Calculated properties

r2SCAN meta-GGA run on Mg2SnCdSe4 (space group C2/m) finished: volume = 23 Å³ per atom
DFT-LDA run on IrPtAg3Al5 (space group P4mm) (remark: doubtful: it includes the strain energy of another functional's geometry) finished: energy of formation = -0.4 eV per atom
rVV10 run on C10H8N2S2 (space group P21/c), pressurized to 1.5 GPa finished: volume = 10 Å³ per atom [lab value: C10H8N2S2 (P21/c) at ambient pressure: volume 10.94 Å³/atom (153 K, diffraction)]
DFT (PBEsol) run on WPdSi (space group Pnma) finished: density of states within about 0.4 eV of the Fermi level = 0.604 states/eV per atom, shear modulus (Hill average) = 62.74 GPa, Young's modulus (Hill average) = 173.2 GPa, Poisson's ratio (Hill average) = 0.380, longitudinal speed of sound in a polycrystal = 5.095 km/s, transverse speed of sound in a polycrystal = 2.240 km/s
r2SCAN meta-GGA run on Ir7Pt (space group Fmm2), uniaxial strain ∥ [001]: -1.5% finished: density of states within about 0.2 eV of the Fermi level = 1.209 states/eV per atom, energy relative to the unstrained cell = 5.128 meV/atom, uniaxial stress, positive in tension = -7.692 GPa
SevenNet-0 (machine-learned potential) run on Co4PtCu (space group Pmm2) (remark: without LO-TO splitting) finished: top optical phonon = 228 cm⁻¹
DFT (PBEsol) run on HfZr3P4 (space group P3m1) finished: volume = 18 Å³ per atom
HSE06 hybrid DFT run on AuBiTe (space group C2/c) finished: energy of formation = -0.1 eV per atom
MACE-MPA-0 (machine-learned potential) run on PbGeSi4N8 (space group I-4), under +1.5% shear between [100] and [001] finished: energy relative to the unstrained cell = 0.895 meV/atom, shear stress = 1.698 GPa
AM05 run on Cs2Na2HfTe4 (space group C222) finished: calculated band gap = 2.1 eV
DFT-LDA run on HfZr4Ag (space group P4/mmm) finished: energy of formation = 0.0 eV per atom
SevenNet-0 (machine-learned potential) run on SrCaZn4Al4N8 (space group P1) finished: bulk modulus = 119 GPa
DFT (PBEsol) run on Ag2Tl (space group Cmcm) finished: lowest optical phonon at the zone centre (negative if imaginary) = 52.22 cm⁻¹
HSE06+BSE run on Si3TeO8 (space group C2), constrained to the TeSe3O8 lattice finished: binding energy of the lowest direct exciton = 1.812 eV, energy of the lowest bright exciton = 2.612 eV, refractive index at 589 nm with excitons = 1.798
DFT-LDA run on TaHf2S2Se4 (space group Cm) finished: density of states within about 0.2 eV of the Fermi level = 0.358 states/eV per atom
PET-MAD-S 1.6+D3(BJ) (machine-learned potential) run on Sr2MgBr6 (space group C2/m) (remark: without LO-TO splitting) finished: top optical phonon = 336 cm⁻¹
SevenNet-l3i5+D3(BJ) (machine-learned potential) run on Mg2SnTe4 (space group I-42m) (remark: doubtful: it relaxed to a cell whose proportions differ from the given one's by over 8%) finished: energy of formation = -0.5 eV per atom
DFT (PBEsol) run on Mn3Ge (space group Pm-3m), under +1.5% shear between [001] and [110] finished: net moment = 1.3 μB per atom [lab value: unstrained Mn3Ge (D0_22, I4/mmm): saturation moment per atom 0.23 μB (298 K, composition Mn3.4Ge)]
r2SCAN meta-GGA run on Hf3MoN3 (space group R3m) finished: density of states within about 0.2 eV of the Fermi level = 0.659 states/eV per atom
DFT-LDA run on CsK2AsO4 (space group I-42m), uniaxial strain ∥ [110]: -0.5% finished: calculated smallest direct gap = 3.265 eV
MS-B86bl run on Ca3SiO (space group Imma), uniaxial strain ∥ [100]: -2% finished: energy relative to the unstrained cell = 3.431 meV/atom, uniaxial stress, positive in tension = -2.513 GPa
PET-MAD-S 1.6 (machine-learned potential) run on Ag6Cu (space group R-3) finished: elastic constant C44 = 26.69 GPa, Poisson's ratio (Hill average) = 0.344, longitudinal speed of sound in a polycrystal = 3.658 km/s, transverse speed of sound in a polycrystal = 1.783 km/s, elastic Debye temperature = 233.7 K
PBE+U run on K5VO5 (space group C2/c) finished: largest spin moment on one atom = 0.000 μB
HSE06 hybrid DFT run on Al2STe2 (space group Imm2) finished: bulk modulus = 23 GPa